Simulation summary

Within GGA-PBEsol, CrBaLi2O4 (space group I-42m, #121) (constrained to the Li2SrCrO4 lattice) is found to have a shear modulus (Hill average) of 29.27 GPa, a Young's modulus (Hill average) of 81.63 GPa, an elastic constant C11 of 190.0 GPa, an elastic constant C12 of 98.62 GPa, an elastic constant C13 of 95.87 GPa and an elastic constant C33 of 197.4 GPa.
Ge4SSe3 (space group Pm, #6) (uniaxial strain ε = -1% along [010]) was studied in PBE0, where its calculated band gap equals 2.2 eV. In experiments on GeS0.25Se0.75 (alloy, Pnma), the band gap is 1.27 eV (nanostructure, diffuse reflectance).